DFT results

Calculations on Al2 Ga1 N5 Y2 in R3m with PET-OMAD-S (machine-learned potential) (remark: without LO-TO splitting) yield a highest-frequency Γ mode without LO–TO splitting of 782 1/cm. With LAK, we obtain for La1 Lu1 O6 Y2 in Pm (under uniaxial strain of -3% in the [010] direction) (remark: doubtful) an electron effective mass m* of 1.04 m0. With LAK, we obtain for Co1 La1 Mn1 in Imma a density of states within about 0.2 eV of the Fermi energy of 0.641 states/eV per atom, a degree of spin polarisation around EF of -15.44 % and a highest spin magnetic moment among all atomic sites of 3.407 μB. Calculations on Al1 B2 N3 in Cm with rev-vdW-DF2 yield an electron effective mass m* of 1.38 m0. With PBEsol, we obtain for Fe1 Ni1 Pt2 in P4/mmm (remark: doubtful) a density of states within about 0.2 eV of the Fermi energy of 0.869 states/eV per atom. Calculations on O9 Te1 W2 in Cmmm (under uniaxial strain of -1.2% in the [100] direction) with PET-OMat-S (machine-learned potential) yield a cell volume per atom of 15.3 Å³ per atom. Calculations on MnCoNi2 in C2/m with LAK (remark: doubtful: it includes the strain energy of another functional's geometry) yield a heat of formation of 0.26 eV per atom. Calculations on ZrTiGe2Si2 in P2 (+1% biaxial strain in the (001) plane) with LDA yield a density of states within about 0.4 eV of the Fermi energy of 0.381 states/eV per atom. Calculations on zincblende CdO (-2% biaxial strain parallel to (110)) with MACE-MPA-0 (machine-learned potential) (remark: without LO-TO splitting) yield a highest-frequency Γ mode without LO–TO splitting of 330 1/cm. As measured, unstrained CdO (rocksalt, Fm-3m) has a highest zone-centre phonon of 262 cm⁻¹ (infrared measurements). With PBEsol, we obtain for CoNiGe2 in Pmn21 (+4.5% shear strain between [001] and [010]) a density of states within about 0.2 eV of the Fermi energy of 0.382 states/eV per atom, an E_strain of 10.42 meV atom⁻¹ and a shear component of the stress tensor of 5.719 GPa. With PBE0@PBE, we obtain for antifluorite Na2S a calculated smallest direct gap of 4.085 eV. With PET-MAD-S 1.6 (machine-learned potential), we obtain for Al1 I1 Li1 P1 in P6_3mc (-1% biaxial strain parallel to (0001)) a cell volume per atom of 26.1 Å³ per atom.